First-principles data

compound; symmetry; case; theory; remark; result; measured
CrCu3; Pmmn; +2% biaxial strain in the (001) plane; MS0; -; "D(E) averaged from about 0.2 eV below to about 0.2 eV above EF 0.439 states/eV per atom; max. atomic spin moment ms 3.548 μ_B"; -
orthorhombic GaMnB; Cmmm, orthorhombic; -; GGA-PBEsol; -; "D(E) averaged from about 0.2 eV below to about 0.2 eV above EF 0.491 states/eV per atom; shear modulus (VRH average) 113.6 GPa; Young's modulus E in the Hill approximation 282.2 GPa; Poisson's ratio from the Hill-averaged bulk and shear moduli 0.242; longitudinal sound velocity vl (polycrystalline) 6.901 km/s; speed of sound (shear waves, polycrystal) 4.023 km/s"; -
orthorhombic Cu3Pd2Co2; Imm2, orthorhombic; uniaxially strained by +2% along [100]; r²SCAN; -; "D(E) averaged from about 0.2 eV below to about 0.2 eV above EF 0.640 states/eV per atom; near-EF spin polarization -54.97 %; max. atomic spin moment ms 2.167 μ_B; E_strain 1.283 meV/atom; applied uniaxial stress (σ > 0 for tension) 1.897 GPa"; -
La5OsSe4; I4/m; -; r²SCAN; -; D(E) averaged from about 0.2 eV below to about 0.2 eV above EF 0.762 states/eV per atom; -
orthorhombic Cu3V; Pmmn, orthorhombic; -; MS2; -; D(E) averaged from about 0.2 eV below to about 0.2 eV above EF 0.501 states/eV per atom; -
orthorhombic NiZrAs; Cmcm, orthorhombic; (001)-plane biaxial strain: +1.6%, cell clamped out of plane; TASK; -; D(E) averaged from about 0.2 eV below to about 0.2 eV above EF 0.725 states/eV per atom; -
FeNi2Al4; I4/mmm; -; GGA-PBEsol; -; "D(E) averaged from about 0.2 eV below to about 0.2 eV above EF 0.549 states/eV per atom; near-EF spin polarization 6.81 %; max. atomic spin moment ms 0.525 μ_B"; -
trigonal Cu2IrTe6; P-31m, trigonal; -; r²SCAN; -; D(E) averaged from about 0.2 eV below to about 0.2 eV above EF 0.566 states/eV per atom; -
Ir3Au5; P4/mmm; on the lattice of Ir3Rh5; WC; -; D(E) averaged from about 0.2 eV below to about 0.2 eV above EF 1.061 states/eV per atom; -
Ti3Zn; I4/mmm; -; GGA-PBEsol; -; "D(E) averaged from about 0.2 eV below to about 0.2 eV above EF 0.920 states/eV per atom; average Fermi velocity 2.148 10⁵ m/s"; -
antiperovskite tetracobalt nitride; -; at 16 GPa; PBEsol+SOC; -; "D(E) averaged from about 0.2 eV below to about 0.2 eV above EF 1.327 states/eV per atom; max. atomic spin moment ms 1.881 μ_B; magnitude of the largest atomic orbital magnetic moment 0.138 μ_B"; Co4N (Pm-3m): ordered moment 1.48 μB (film, for Co, 300 K, XMCD)
orthorhombic SnInAu6; Cmmm, orthorhombic; +2.25% [100]/[010] shear strain; optB88-vdW; -; D(E) averaged from about 0.2 eV below to about 0.2 eV above EF 0.364 states/eV per atom; -
YFeB; P4/nmm; +1% biaxial strain in the (001) plane; GGA-PBEsol; -; "D(E) averaged from about 0.2 eV below to about 0.2 eV above EF 1.039 states/eV per atom; near-EF spin polarization -16.65 %; max. atomic spin moment ms 0.641 μ_B; magnetocrystalline anisotropy K per atom (K > 0 for an easy axis) 0.020 meV/atom; uniaxial magnetocrystalline anisotropy constant Ku (positive for easy axis) 0.208 MJ/m³; orbital magnetic moment μL of the most magnetic species 0.019 μ_B"; -
monoclinic AsSb; C2/m, monoclinic; -; WC; -; D(E) averaged from about 0.2 eV below to about 0.2 eV above EF 0.080 states/eV per atom; -
tetragonal CuPt4Ni3; P4/mmm, tetragonal; -; DFT-LDA; -; "D(E) averaged from about 0.2 eV below to about 0.2 eV above EF 1.511 states/eV per atom; near-EF spin polarization -25.76 %; max. atomic spin moment ms 0.560 μ_B; magnetocrystalline anisotropy K per atom (K > 0 for an easy axis) 0.231 meV/atom; uniaxial magnetocrystalline anisotropy constant Ku (positive for easy axis) 2.935 MJ/m³; orbital magnetic moment μL of the most magnetic species 0.001 μ_B"; -
L10 PtCo; P4/mmm, tetragonal; uniaxially strained by +1% along [001]; GGA-PBEsol; -; "D(E) averaged from about 0.2 eV below to about 0.2 eV above EF 1.069 states/eV per atom; average Fermi velocity 3.894 10⁵ m/s; near-EF spin polarization -62.09 %; max. atomic spin moment ms 1.842 μ_B; E_strain 0.793 meV/atom; applied uniaxial stress (σ > 0 for tension) 2.423 GPa"; PtCo (P4/mmm): ordered moment 1.7 μB (for Co, on a powder)
orthorhombic Co2VHf3Ge3; Amm2, orthorhombic; -; rSCAN; -; D(E) averaged from about 0.2 eV below to about 0.2 eV above EF 0.743 states/eV per atom; -
Pd5AuC2; C2; -; r²SCAN+rVV10; -; D(E) averaged from about 0.2 eV below to about 0.2 eV above EF 0.309 states/eV per atom; -
trigonal CuNi2Co3; P3m1, trigonal; -; LDA (VWN); -; "D(E) averaged from about 0.2 eV below to about 0.2 eV above EF 0.987 states/eV per atom; near-EF spin polarization -65.18 %; max. atomic spin moment ms 1.658 μ_B"; -
rhombohedral HfTaCa2O6; R3, rhombohedral; -; r²SCAN; -; D(E) averaged from about 0.2 eV below to about 0.2 eV above EF 0.294 states/eV per atom; -
hexagonal RuZrTi2N4; P-6m2, hexagonal; -; HSE; -; D(E) averaged from about 0.2 eV below to about 0.2 eV above EF 0.575 states/eV per atom; -
V5AgC2; Immm; -; HSE; -; D(E) averaged from about 0.2 eV below to about 0.2 eV above EF 0.334 states/eV per atom; -
IrNi8; I4/mmm; -; DFT-LDA; -; "D(E) averaged from about 0.2 eV below to about 0.2 eV above EF 1.675 states/eV per atom; near-EF spin polarization -51.34 %; max. atomic spin moment ms 0.635 μ_B"; -
hexagonal Al6MnGe2; P-62m, hexagonal; -; HSE; -; D(E) averaged from about 0.2 eV below to about 0.2 eV above EF 0.206 states/eV per atom; -
trigonal NbHfCGe; P-3m1, trigonal; +2.4% (11-20) biaxial strain; LAK; -; D(E) averaged from about 0.2 eV below to about 0.2 eV above EF 0.368 states/eV per atom; -
tetragonal ZnCdAu2; P4/mmm, tetragonal; input structure: Cmmm, No. 65; GGA-PBEsol; -; D(E) averaged from about 0.2 eV below to about 0.2 eV above EF 0.231 states/eV per atom; -
orthorhombic Sn2NiLa; Cmcm, orthorhombic; -; r²SCAN; -; D(E) averaged from about 0.2 eV below to about 0.2 eV above EF 0.448 states/eV per atom; -
Zr2GeC MAX phase; -; -; MS2; -; D(E) averaged from about 0.2 eV below to about 0.2 eV above EF 0.358 states/eV per atom; -
tetragonal In3AgHf4; I4/mmm, tetragonal; +2% (100) biaxial strain; r²SCAN; -; "D(E) averaged from about 0.2 eV below to about 0.2 eV above EF 0.709 states/eV per atom; E_strain 7.658 meV/atom; average in-plane stress (σxx + σyy)/2 (tensile > 0) 2.743 GPa"; -
cubic GaMn2Ti; Fm-3m, cubic; -; GGA-PBEsol; doubtful; "D(E) averaged from about 0.2 eV below to about 0.2 eV above EF 0.563 states/eV per atom; average Fermi velocity 1.926 10⁵ m/s; near-EF spin polarization -84.75 %; shear modulus (VRH average) 83.46 GPa; Young's modulus E in the Hill approximation 217.2 GPa; C11 263.2 GPa"; -
ZrS; P4/nmm; +2% uniaxial strain along [100], other dimensions held; LAK; -; "D(E) averaged from about 0.2 eV below to about 0.2 eV above EF 0.644 states/eV per atom; average Fermi velocity 4.722 10⁵ m/s"; -
hexagonal CdPd3; P6_3/mmc, hexagonal; -; LDA+SOC; -; D(E) averaged from about 0.2 eV below to about 0.2 eV above EF 1.028 states/eV per atom; -